{"compound": "wurtzite GaP", "space_group": "P6₃mc", "measured": "GaP (cubic, F-43m): bulk modulus = 89 GPa", "method": "PET-MAD-S 1.6 (machine-learned potential)", "bulk modulus B_0 [GPa]": 80}
{"compound": "SrCaC₂O₆", "space_group": "Pmc2₁", "system": "(001) plane strained biaxially by +1.5%", "measured": "SrCaC2O6 (Pmc21): a = 5.214, b = 6.43, c = 7.301 Å (diffraction, on the paper's own axes)", "method": "r2SCAN meta-GGA", "unit cell dimension a [angstrom]": 5.342, "cell parameter along the b axis [angstrom]": 6.503, "lattice constant c [angstrom]": 7.215, "ρ_calc [g/cc]": 3.282, "average nearest-neighbor distance ⟨d_NN⟩ [angstrom]": 1.523, "shortest bond length from Sr to its first coordination sphere [angstrom]": 2.552}
{"compound": "CuNi₂O₄", "space_group": "Fd3̄m", "system": "under biaxial strain of +1.6% in the (001) plane, other dimensions fixed", "method": "DFT (PBEsol)", "maximum local spin moment [μB]": 0.192, "total energy per atom referenced to zero strain [meV atom⁻¹]": 5.410}
{"compound": "γ-P3N5", "space_group": "Imm2", "system": "+2.4% biaxial strain in the (001) plane, other dimensions held", "measured": "P3N5 (amorphous): optical gap = 5.1 eV (film, approximate value)", "method": "PBE0@PBE", "calculated E_gap [eV]": 4.77}